ZrSi2 (space group P6422), at the lattice parameters of TaSi2 / HISS+SOC / calculated band gap Eg 0.0 eV; vs experiment: unstrained ZrSi2 (Cmcm): band gap 0 eV (metallic, no gap)
yellow HgI2 (space group Cmc21), at p = 1 GPa / rVV10 / calculated band gap Eg 1.1 eV; vs experiment: HgI2 (β, Cmc21) at ambient pressure: band gap 2.39 eV
AlCuW (space group P3112) / r2SCAN meta-GGA / calculated band gap Eg 0.0 eV
BaF2 (space group P-62m) / HSE06 hybrid DFT / calculated band gap Eg 8.4 eV; vs experiment: BaF2 (Fm-3m): band gap 10.6 eV (probably a direct gap, at 298 K, by two-photon absorption)
TlK2Cl3 (space group Immm) / RS-DDH / calculated band gap Eg 6.3 eV
corundum-type In2S3, +4.5% [0001]/[1-100] shear strain / evGW0@r2SCAN / calculated band gap Eg 1.5 eV; vs experiment: unstrained In2S3 (β, I41/amd): band gap 2.1 eV (indirect)
SrAuBi (space group P-6m2) / r2SCAN meta-GGA / calculated band gap Eg 0.0 eV
AuAg3C4N4S4 (space group Pm) / HSE06 hybrid DFT / calculated band gap Eg 2.9 eV
CuGeF6 (space group P-1), (001) in-plane biaxial strain of -1.5% / evGW@r2SCAN / calculated band gap Eg 9.5 eV
Mg2Cd3S4Se (space group R3m) / HSE06 hybrid DFT / calculated band gap Eg 2.1 eV
MoCs2OBr5 (space group I4mm), (001) biaxial strain, ε∥ = +3%, ε⊥ = 0 / HSE06 hybrid DFT / calculated band gap Eg 2.6 eV
anatase (TiO2), +1.5% [110] uniaxial strain / DFT-LDA / calculated band gap Eg 2.0 eV; vs experiment: unstrained TiO2 (anatase, I41/amd): band gap 3.21 eV (indirect)
Ti3RuAl2N2 (space group P3m1) / DFT (PBEsol) / calculated band gap Eg 0.0 eV
D022 Al3Zr / HSE06 hybrid DFT / calculated band gap Eg 0.0 eV; vs experiment: Al3Zr (tetragonal, I4/mmm): band gap 0 eV (a metal, no gap)
Sn2Pb3SeTe4 (space group R3m) / TASK / calculated band gap Eg 0.8 eV
Pt (space group I4/mmm) / rev-vdW-DF2 / calculated band gap Eg 0.0 eV; vs experiment: Pt (phase not stated): band gap 0 eV (a metal, no gap)
BiAgO3 (space group C2/m) / optB88-vdW / calculated band gap Eg 0.0 eV; vs experiment: BiAgO3 (R-3): band gap 0.87 eV (powder, UV-vis spectra)
AlAgLa4 (space group P4/mmm) / BLYP / calculated band gap Eg 0.0 eV
In3Se2S2 (space group C2/m), (001) in-plane biaxial strain of -1.5% / r2SCAN meta-GGA / calculated band gap Eg 0.0 eV
Ga3Co4Mn (space group R-3m), (0001) in-plane biaxial strain of -3.6% / HSE06 hybrid DFT / calculated band gap Eg 0.0 eV
BaSiF6 (space group Fm-3m), (001) in-plane biaxial strain of +1.5% / r2SCAN meta-GGA / calculated band gap Eg 7.6 eV
ordered In0.75Ga0.25As0.5Sb0.5 (space group Cm) / r2SCAN meta-GGA / calculated band gap Eg 0.0 eV
damiaoite (In2Pt), +4.5% [110]/[001] shear strain / DFT-LDA / calculated band gap Eg 0.0 eV
Sc3S2 (space group R-3m), +2.25% [11-20]/[0001] shear strain / AM05 / calculated band gap Eg 0.0 eV
Fr3CsCuBr3 (space group Amm2) / HSE06 hybrid DFT / calculated band gap Eg 2.6 eV
Al4BAs3Bi2 (space group R3m), on the lattice of Al4BAs3Sb2 / HSE06 hybrid DFT / calculated band gap Eg 0.0 eV
Pt5Ta (space group C2/m), (001) in-plane biaxial strain of -1.5% / HSE06 hybrid DFT / calculated band gap Eg 0.0 eV
Al2BP2As (space group P3m1), (10-10) biaxial strain, ε∥ = -1.5%, ε⊥ = 0 / GW (G₀W₀@r2SCAN) / calculated band gap Eg 1.8 eV
C40 WSi2, +0.8% [11-20] uniaxial strain / N12 / calculated band gap Eg 0.0 eV; vs experiment: WSi2 (hexagonal, P6222): band gap 0.4 eV (film, from temperature dependence of resistivity, resistivity versus temperature)
GaCu3Ti2 (space group R-3m), at the lattice parameters of Sc2Cu3Ga / r2SCAN+D3(BJ)-ATM / calculated band gap Eg 0.0 eV
CrCuSe2 (space group R3m), at p = 10 GPa / v2-sregTM (remark: doubtful: so small a gap may close between the k-points) / calculated band gap Eg 0.1 eV
Au2S (space group Pn-3m), +1.6% uniaxial strain along [111], other dimensions held / GLLB-SC / calculated band gap Eg 3.3 eV